Simulation summary

According to r2SCAN, MnIr3 (Pm-3m) has a calculated band gap E_g of 0.0 eV. According to r2SCAN, NiPtGa (Pnma, #62) has a calculated band gap E_g of 0.0 eV. According to HSE06, (H5O2)(BF4) (P21/c) has a calculated band gap E_g of 9.2 eV. At the r2SCAN level, CaIrGa (Imma, #74) shows a calculated band gap E_g of 0.0 eV. At the HSE06 level, CaV2O6 (P-31m, #162) shows a calculated band gap E_g of 3.1 eV. According to HSE06, C13H11ClN2O7 (P-1, #2) has a calculated band gap E_g of 3.7 eV. According to HSE06, AgMgF6 (P-1) has a calculated band gap E_g of 2.1 eV. According to r2SCAN+U+rVV10, Fe2H2Br7 (P1, #1) has a calculated band gap E_g of 1.7 eV. According to HSE06, Cu6MoO8 (Pm-3) has a calculated band gap E_g of 2.5 eV. According to HSE06, Li2NpSnBr8 (P-1, #2) has a calculated band gap E_g of 1.8 eV. According to HSE06, CrSi2 (I4/mmm) has a calculated band gap E_g of 0.0 eV. In the lab, CrSi2 (P6222) shows a band gap of 0.35 eV. At the r2SCAN level, RhPtGe2 (Pmn21) shows a calculated band gap E_g of 0.0 eV. At the r2SCAN+rVV10 level, LiNpCl5 (C2/c) shows a calculated band gap E_g of 1.4 eV. According to r2SCAN+rVV10, C9H11Cl3N2O5 (P-1) has a calculated band gap E_g of 3.0 eV. At the HSE06 level, GdHIBr (P63mc) shows a calculated band gap E_g of 4.1 eV. According to r2SCAN, HfPtZn2 (F-43m, #216) has a calculated band gap E_g of 0.0 eV. At the r2SCAN level, Cr3Ni2Rh6 (P-1, #2) shows a calculated band gap E_g of 0.0 eV. At the HSE06 level, Li3V5O10 (P-1, #2) shows a calculated band gap E_g of 2.4 eV. According to HSE06, CsNpTe2 (P6_3/mmc, #194) has a calculated band gap E_g of 1.4 eV. According to r2SCAN+U, Mn3Cr2Ge3O12 (Ia-3d) has a calculated band gap E_g of 2.5 eV. According to r2SCAN+rVV10, C14H9Fe2O7PS2 (P-1, #2) has a calculated band gap E_g of 2.8 eV. According to HSE06, C4H6Ag2F6O7S2 (P-1, #2) has a calculated band gap E_g of 4.8 eV. At the r2SCAN level, MgCr2Al10 (Cmcm) shows a calculated band gap E_g of 0.0 eV. At the r2SCAN+rVV10 level, ZnIn2SnCl6 (P1, #1) shows a calculated band gap E_g of 2.6 eV. According to HSE06, CsAuPaTe3 (Cmcm, #63) has a calculated band gap E_g of 1.7 eV. At the HSE06 level, CsKGeSe3 (C2/m, #12) shows a calculated band gap E_g of 2.4 eV. According to HSE06, Ag3IBr2 (Imm2, #44) has a calculated band gap E_g of 2.4 eV. According to HSE06, AuSb2O6 (P2_1/c, #14) has a calculated band gap E_g of 0.3 eV. According to r2SCAN, MoCrRhIr (Pmmm, #47) has a calculated band gap E_g of 0.0 eV. At the HSE06 level, K3CaCe2S6 (C2/m) shows a calculated band gap E_g of 0.3 eV. At the r2SCAN level, AgRh5Se8 (F-43m, #216) shows a calculated band gap E_g of 0.0 eV. At the r2SCAN level, ordered Ba0.8Ca0.2Mg (P4/mmm, #123) shows a calculated band gap E_g of 0.0 eV.